formula & symmetry & system & theory & remark & highest-frequency Γ mode without LO–TO splitting [cm^-1] & experiment \\
\hline
In₃PAsSb & Cm & - & PET-OMat-S (machine-learned potential) & without LO-TO splitting & 282 & - \\
rhombohedral Sb & - & (0001) biaxial strain, ε = +1.5% & WC & without LO-TO splitting & 132 & unstrained Sb (rhombohedral beta-phase (grey arsenic type), R-3m): highest zone-centre phonon 149.2 cm⁻¹ (Raman spectroscopy) \\
ZrSiC₂ & P3m1 & - & PET-MAD-S 1.6 (machine-learned potential) & without LO-TO splitting & 914 & - \\
ordered Ga₀.₅Al₀.₅P & P3m1 & lattice parameters set to GaAlAs₂ values & PBE+D3(BJ) & without LO-TO splitting & 384 & - \\